Zn2Sn2Sb3P in C2 | HSE06 | theoretical min. direct gap: 0.62 eV
HgCuAgSiTe<sub>4</sub> in I-4, no. 82 | HSE06 | theoretical min. direct gap: 0.67 eV
AlGaCu<sub>2</sub>O<sub>4</sub> in P-3m1, no. 164 | HSE06 | theoretical min. direct gap: 3.90 eV | bandgap calculated with spin–orbit coupling (SOC): 2.86 eV; vs experiment: CuAl0.5Ga0.5O2 (alloy, R-3m): band gap 2.84 eV (optical absorption)
Ba2Ge3O8 in C2/m | r2SCAN | theoretical min. direct gap: 3.67 eV
GaLi<sub>3</sub>Cs<sub>2</sub>O<sub>4</sub> in Ibam, no. 72 | HSE06 | theoretical min. direct gap: 5.54 eV
GaPO4 in C2221 | B3LYP | theoretical min. direct gap: 6.70 eV | bandgap calculated with spin–orbit coupling (SOC): 6.70 eV | ρ<sub>calc</sub>: 2.95 g/cm³ | formation energy ΔE<sub>cp</sub> relative to the most competing phases: 6 meV/atom; vs experiment: density 3.26 g/cm³ (orthorhombic (pseudotetragonal), metastable modification, X-ray density); GaPO4 (P3121): band gap 7.1 eV
Al<sub>3</sub>InN<sub>4</sub> in Cm, no. 8 | HSE06 | theoretical min. direct gap: 3.57 eV | bandgap calculated with spin–orbit coupling (SOC): 3.56 eV | ρ<sub>calc</sub>: 4.52 g/cm³ | formation energy ΔE<sub>cp</sub> relative to the most competing phases: 102 meV/atom
Ga<sub>3</sub>AsTeSe<sub>2</sub> in Cm, no. 8 | HSE06 | theoretical min. direct gap: 0.82 eV
Ga<sub>3</sub>InSb<sub>4</sub> in P-43m, no. 215 | HSE06 | theoretical min. direct gap: 0.53 eV; vs experiment: Ga0.75In0.25Sb (alloy, F-43m): band gap 0.5 eV (polycrystal, 300 K, electrical and optical)
AlSbO<sub>3</sub> in P2<sub>1</sub>/c, no. 14 | HSE06 | theoretical min. direct gap: 3.56 eV | bandgap calculated with spin–orbit coupling (SOC): 3.53 eV | ρ<sub>calc</sub>: 5.15 g/cm³ | formation energy ΔE<sub>cp</sub> relative to the most competing phases: 111 meV/atom
InCo<sub>4</sub>AgSe<sub>8</sub> in F-43m, no. 216 | HSE06 | theoretical min. direct gap: 1.55 eV
GaMg<sub>2</sub>PN<sub>4</sub> in Pmn2<sub>1</sub>, no. 31 | HSE06 | theoretical min. direct gap: 4.07 eV | ρ<sub>calc</sub>: 3.89 g/cm³ | formation energy ΔE<sub>cp</sub> relative to the most competing phases: 32 meV/atom